A sheet of Hf3SSe2Te3 (Cm) (1 layer) was studied in rev-vdW-DF2 (remark: doubtful: it includes the strain energy of another functional's geometry), where its E$_{form}$ equals -1.05 eV/atom.

Zn$_{17}$LuY (R3m, No. 160) was studied in PET-OMat-S (machine-learned potential), where its E$_{form}$ equals -0.22 eV/atom.

A 2D sheet of In$_8$Te$_2$Se$_5$S (Pm, No. 6) (1 layer) was studied in PBE+D3(BJ), where its E$_{form}$ equals -0.36 eV/atom.

ordered PdGe$_{0.5}$Si$_{0.5}$ (Pmn2$_1$, No. 31) was studied in PBEsol (remark: doubtful: it includes the strain energy of another functional's geometry), where its E$_{form}$ equals -0.55 eV/atom.

Within PET-OMAD-S+D3(BJ) (machine-learned potential), AlGaInN$_3$ (P3m1, No. 156) is found to have an E$_{form}$ of -0.68 eV/atom.

Within MACE-MPA-0 (machine-learned potential), ordered Sn$_{0.5}$Ge$_{0.5}$ (F$\bar{4}$3m, No. 216) is found to have an E$_{form}$ of 0.02 eV/atom.

InAuTe$_2$ (R3m, No. 160) was studied in PBE+D3 (remark: doubtful: it includes the strain energy of another functional's geometry), where its E$_{form}$ equals -0.17 eV/atom.

Within PBE, Sc$_2$GaBN$_4$ (Aem2, No. 39) is found to have an E$_{form}$ of -1.09 eV/atom.

MnP-type NiSi (Pnma, No. 62) was studied in LDA (remark: doubtful: it includes the strain energy of another functional's geometry), where its E$_{form}$ equals -0.57 eV/atom. In the lab, it shows a formation enthalpy of -85.3 kJ/mol (298 K).

HfSTe (P3m1) was studied in PBE+D3(BJ), where its E$_{form}$ equals -1.24 eV/atom.

Within vdW-DF, ordered Sn$_{0.25}$Ge$_{0.75}$Te (R3m, No. 160) (remark: doubtful: it includes the strain energy of another functional's geometry) is found to have an E$_{form}$ of -0.05 eV/atom.

CdZn$_2$SSe$_2$ (P1, No. 1) was studied in MACE-MPA-0 (machine-learned potential), where its E$_{form}$ equals -0.70 eV/atom.

Within PBE, beta-CsCl (remark: doubtful: it includes the strain energy of another functional's geometry) is found to have an E$_{form}$ of -2.00 eV/atom. Experimentally, CsCl (Pm-3m) has a formation enthalpy of -442.9 kJ/mol (compiled standard enthalpy).

Within PBE+D3, CdHgSSe (R3m) is found to have an E$_{form}$ of -0.47 eV/atom.

Within revPBE+D3(BJ), CuAlTe2 (I-42d) (remark: doubtful: it includes the strain energy of another functional's geometry) is found to have an E$_{form}$ of -0.16 eV/atom.

As$_4$P$_3$I$_3$ (Cm, No. 8) was studied in PBE+D4 (remark: doubtful: it includes the strain energy of another functional's geometry), where its E$_{form}$ equals -0.09 eV/atom.

Within r2SCAN+rVV10, Sb4Se3Te3 (P2/m) is found to have an E$_{form}$ of -0.19 eV/atom.

A sheet of Pt6TeSe10S was studied in PBEsol, where its E$_{form}$ equals -0.36 eV/atom.

anosovite-type Ta$_3$N$_5$ was studied in optB88-vdW (remark: doubtful: it includes the strain energy of another functional's geometry), where its E$_{form}$ equals -1.48 eV/atom. Experiment gives Ta3N5 (Cmcm) a formation enthalpy of -849.8 kJ/mol, or -1.101 eV/atom (powder, high-temperature oxide melt drop solution calorimetry).

Within rSCAN, MnP-type IrSi (Pnma, No. 62) (remark: doubtful: it includes the strain energy of another functional's geometry) is found to have an E$_{form}$ of -0.69 eV/atom. When it is measured, the formation enthalpy is -134 kJ/mol (298 K).

Within PET-OMat-S (machine-learned potential), Cd$_8$TeS$_3$Se$_4$ (R3m, No. 160) is found to have an E$_{form}$ of -0.60 eV/atom.

Within PBE, FeSr$_2$H$_6$ (Fm$\bar{3}$m, No. 225) is found to have an E$_{form}$ of -0.52 eV/atom.

β-Ga2O3 (C2/m) was studied in PW91 (remark: doubtful: it includes the strain energy of another functional's geometry), where its E$_{form}$ equals -1.91 eV/atom. When it is measured, the formation enthalpy is -1089 kJ/mol (298.15 K).

Within PBEsol, GaLuO$_3$ (R3c, No. 161) is found to have an E$_{form}$ of -2.85 eV/atom.